DFT results

HISS predicts that NpTe2 (P4/nmm) has a maximum site-projected spin moment of 3.872 Bohr magnetons.
PBEsol predicts that tetragonal NbIr3Al2 (#123) has a formation energy of -0.83 eV/atom.
HSE12 gives monoclinic C14H8S2 (#14) a calculated electronic band gap of 3.65 eV. In the lab, it shows an optical gap of 3.25 eV (powder, absorption edge in diffuse reflectance).
PBEsol gives La2HfSn2 (Immm) a D(E) averaged from about 0.2 eV below to about 0.2 eV above E_F of 0.927 states/eV per atom, a modulus of rigidity (Hill average) of 38.32 GPa, an aggregate Young's modulus Y (VRH) of 97.07 GPa, a VRH Poisson's ratio of 0.267, a polycrystalline longitudinal elastic wave velocity v_l of 3.892 km/s and a polycrystalline transverse sound velocity of 2.195 km/s.